First-principles data

With optPBE-vdW, we obtain for monoclinic NbLaO4 (remark: doubtful) a volume per atom of 14.5 A^3/atom. As measured, it has a volume of 13.95 Å³/atom (diffraction).

Calculations on InYAl (P63/mmc) with MACE-MPA-0 (machine-learned potential) (remark: without LO-TO splitting) yield an ω_max(Γ) of 264 1/cm.

With DFT (r2SCAN), we obtain for YScAs (P4/nmm) a heat of formation of -1.21 eV atom⁻¹.

With BEEF-vdW, we obtain for ZnPt2ScCa (I-4m2) a near-Fermi-level density of states (DOS, window half-width ≈ 0.2 eV) of 0.503 states/eV per atom.

With hybrid DFT (HSE06), we obtain for hexagonal La2O3 (P-3m1) (+1.8% [1-100]/[0001] shear strain) a calculated lowest direct bandgap of 5.415 eV. In the lab, La2O3 (C-form, Ia-3) shows an optical gap of 5.6 eV (film, onset of strong absorption, UV absorption edge).

Calculations on In5As4Sb (Imm2) with vdW-DF3-opt2 yield a volume per atom of 30.1 A^3/atom.

Calculations on rock-salt MgSe (Fm-3m) (+1.5% biaxial strain in the (110) plane) with DFT (PBEsol) (remark: without LO-TO splitting) yield an ω_max(Γ) of 185 1/cm.

With DFT (r2SCAN), we obtain for Co2IrNb (P4/mmm) (+1.6% (110) biaxial strain, out-of-plane dimension fixed) a calculated E_gap of 0.00 eV.

Calculations on Ag2SrSe2 (P-3m1) with r²SCAN+D4 yield a harmonic average of the effective mass of holes over crystal directions of 0.309 m0.

Calculations on Ti2ZrAl6 (P6/mmm) with PBEsol+SOC (remark: doubtful: it includes the strain energy of another functional's geometry) yield a heat of formation of -0.34 eV atom⁻¹.

Calculations on Ta2HfN (P4/nmm) (pressurized to 2 GPa) with DFT (PBEsol) yield a volume per atom of 14.7 A^3/atom.

Calculations on SrP (C2/m) with DFT (r2SCAN) yield a Sr-site bond length averaged over the 8 nearest neighbours of 3.203 Å.

Calculations on ordered Si0.5Ge0.5 (R-3m) (ε_biax = +0.75% in the (0001) plane) with WC yield a strain energy per atom of 1.401 meV per atom and an average in-plane stress (tensile positive) of 1.415 GPa.

With optB88-vdW, we obtain for YLi3As2 (P-3m1) a heat of formation of -1.10 eV atom⁻¹.

Calculations on HfPt2In (P4/mmm) with hybrid DFT (HSE06) yield a calculated E_gap of 0.00 eV.

Calculations on HgMgTeSe (Cm) with r²SCAN+rVV10 (remark: doubtful: it includes the strain energy of another functional's geometry) yield a heat of formation of -0.71 eV atom⁻¹.